DFT results

formula  space group  method  d ln M/d ln V  modulus of hydrostatic compression [GPa]  measured
La5Al2Te2  Cmce  r2SCAN+rVV10  2.03  50.2  -
Ca2LaMg3  P4/mmm, No. 123  r²SCAN  0.97  28.5  -
EuPdIn4  Cmcm, No. 63  r²SCAN  0.02  60.4  -
FeCoRh4Ga2  P4/mmm, No. 123  r²SCAN  0.25  218  -
La5YMg4  P4/mmm, No. 123  r²SCAN  2.41  33.4  -
PbMn7O12  Im-3, No. 204  r2SCAN+U  0.37  195  -
Ba5Sr5Bi6  Amm2  r2SCAN+rVV10  0.01  27.6  -
Mo3Mn3B8  Pmm2  r²SCAN  1.85  265  -
Sc9GaAl2  P4/mmm, No. 123  r²SCAN  0.61  65.5  -
Cr3C2  Pnma  r²SCAN  4.53  230  bulk modulus = 319 GPa (polycrystal, ultrasonic interferometry)
La2Ni3Ge  P-6m2, No. 187  r²SCAN  2.89  90.2  -
WCrIr6  P-6m2  r²SCAN  2.65  343  -